{"compound": "WTiNb2O8", "space_group": "Pm", "system": "uniaxially strained by -1% along [001]", "method": "PBEsol", "calculated band gap [eV]": 0.00}
{"compound": "ZrO2", "space_group": "Pbca", "method": "r2SCAN", "calculated band gap [eV]": 4.37, "experiment": "ZrO2 (phase not stated): band gap = 5.8 eV (indirect)"}
{"compound": "B2NP", "space_group": "R3m", "system": "biaxially strained by -2% in the (0001) plane", "method": "HSE03", "calculated band gap [eV]": 0.25}
{"compound": "Ta3CrC2", "space_group": "P63/mmc", "method": "PBEsol", "calculated band gap [eV]": 0.00}
{"compound": "TiMg", "space_group": "Pm-3m", "method": "PBE", "calculated band gap [eV]": 0.00}
{"compound": "Sr2PbO4", "space_group": "Pbam", "method": "HSE06@PBE", "calculated band gap [eV]": 2.60, "experiment": "band gap = 1.75 eV (orthorhombic Pbam, powder, 300 K, UV-Vis diffuse reflectance)"}
{"compound": "CrSi", "space_group": "P63/mmc", "method": "PBE", "calculated band gap [eV]": 0.00, "experiment": "CrSi (P213): band gap = 0 eV (metallic, no gap)"}
{"compound": "K4PbP2", "space_group": "R-3m", "method": "PBEsol", "calculated band gap [eV]": 0.00}
{"compound": "GeSiO4", "space_group": "Cmmm", "method": "LDA", "calculated band gap [eV]": 3.09}
{"compound": "ordered SnS1.75Se0.25", "space_group": "R3m", "method": "PW91", "calculated band gap [eV]": 0.90}
{"compound": "ordered Hg0.5Zn0.5PtF6", "space_group": "P-1", "method": "AM05", "calculated band gap [eV]": 1.63}
{"compound": "hexagonal LiZnSb", "space_group": "P63mc", "method": "PBE+D3", "calculated band gap [eV]": 0.44}
{"compound": "vacancy-ordered double perovskite Rb2TeCl6", "space_group": "Fm-3m", "method": "GLLB-SC", "calculated band gap [eV]": 4.16, "experiment": "optical gap = 2.38 eV (300 K, diffuse reflectance)"}
{"compound": "NaCl-type RbBr", "system": "external pressure of 0.5 GPa", "method": "GW (G0W0@PBE)", "calculated band gap [eV]": 6.74, "experiment": "RbBr (rocksalt, Fm-3m) at ambient pressure: band gap = 7.4 eV"}
{"compound": "ordered LiGa0.5Al0.5O2", "space_group": "C222_1", "method": "HSE06@PBE", "calculated band gap [eV]": 5.52}
{"compound": "Ge2SbAuTe5", "space_group": "P3m1", "method": "rev-vdW-DF2", "calculated band gap [eV]": 0.00}